{"formula": "layered hexagonal (held flat) AlN with Gd on 33.3% of the cation sites", "case": "clamped to the wurtzite phase's (0001) plane at +3% biaxial strain, one quasi-random Al32Gd16N48 cell", "xc": "r2SCAN+rVV10", "remark": "not checked against measurements", "lattice constant a [Å]": 3.450, "lattice constant c [Å]": 4.818}
{"formula": "yttrium-doped wurtzite GaN (16.7% of cation sites)", "case": "film orientation (0001), +3% biaxial strain, Ga40Y8N48 simulation cell, one quasi-random structure", "xc": "DFT-PBEsol", "remark": "not checked against measurements", "lattice constant a [Å]": 3.386, "lattice constant c [Å]": 5.123}
{"formula": "polar orthorhombic (Pca21) ZrO2 with Al on 3.12% of the cation sites, Y on 3.12% of the cation sites and compensating vacancies on 1.56% of the O sites", "case": "stress-free, one quasi-random Zr30AlYO63 cell", "xc": "DFT (LDA)", "remark": "not checked against measurements", "lattice constant a [Å]": 5.213, "lattice constant b [Å]": 5.025, "lattice constant c [Å]": 5.048}
{"formula": "scandium-doped wurtzite GaN (33.3% of cation sites)", "case": "film orientation (0001), +3% biaxial strain, Ga32Sc16N48 simulation cell, one quasi-random structure", "xc": "DFT-PBEsol", "remark": "not checked against measurements", "lattice constant a [Å]": 3.398, "lattice constant c [Å]": 5.008}
{"formula": "Y-doped rocksalt GaN with 25% of the cation sites substituted", "case": "fully relaxed, single Ga36Y12N48 SQS", "xc": "DFT (LDA)", "remark": "not checked against measurements", "lattice constant a [Å]": 4.420}
{"formula": "Ruddlesden-Popper Ca2TiO4", "case": "(001) film at -2% biaxial strain, space group Pbca, the ideal Ruddlesden-Popper cell's axes a ≤ b", "xc": "DFT-PBEsol", "remark": "not checked against measurements", "lattice constant a [Å]": 3.737, "lattice constant b [Å]": 3.737, "lattice constant c [Å]": 12.065, "volume per formula unit [Å³]": 84.27, "mean bond angle at the anions that join octahedra [degrees]": 154.4}
{"formula": "polar orthorhombic (Pca21) Hf0.5Zr0.5O2 with Bi on 18.8% of the cation sites and compensating vacancies on 4.69% of the O sites", "case": "stress-free, one quasi-random Hf13Zr13Bi6O61 cell", "xc": "r2SCAN+rVV10", "remark": "not checked against measurements", "lattice constant a [Å]": 5.307, "lattice constant b [Å]": 5.119, "lattice constant c [Å]": 5.156}
{"formula": "boron-doped wurtzite GaN (4.17% of cation sites)", "case": "fully relaxed, single Ga46B2N48 SQS", "xc": "DFT-PBEsol", "remark": "not checked against measurements", "lattice constant a [Å]": 3.156, "lattice constant c [Å]": 5.144}
{"formula": "polar Pca2₁ ZrO2 containing Yb on 18.8% of cation sites together with compensating O-site vacancies on 4.69% of O sites", "case": "fully relaxed, single Zr26Yb6O61 SQS", "xc": "hybrid DFT (HSE06)", "remark": "not checked against measurements; the polar phase is strongly distorted", "lattice constant a [Å]": 5.235, "lattice constant b [Å]": 5.121, "lattice constant c [Å]": 5.140}
{"formula": "La3TiSb5", "sg": "P63/mcm", "xc": "DFT (r2SCAN)", "remark": "without dispersion, so weakly bound layers or chains may lie too far apart", "lattice constant a [Å]": 9.606, "lattice constant c [Å]": 6.332, "expt.": "a = 9.532 Å (295 K, powder X-ray diffraction)"}
{"formula": "perovskite BaSnO3", "case": "(001) film at 0% biaxial strain, space group Pm-3m, pseudocubic axes a ≤ b", "xc": "r2SCAN+rVV10", "remark": "not checked against measurements", "lattice constant a [Å]": 4.121, "lattice constant b [Å]": 4.121, "lattice constant c [Å]": 4.121, "volume per formula unit [Å³]": 69.98, "mean bond angle at the anions that join octahedra [degrees]": 180.0}
{"formula": "wz-ZnO with Al and compensating vacancies on 12.5% and 6.25% of the cation lattice sites, respectively", "case": "fully relaxed, single Zn39Al6O48 SQS", "xc": "DFT (LDA)", "remark": "not checked against measurements", "lattice constant a [Å]": 3.171, "lattice constant c [Å]": 5.100}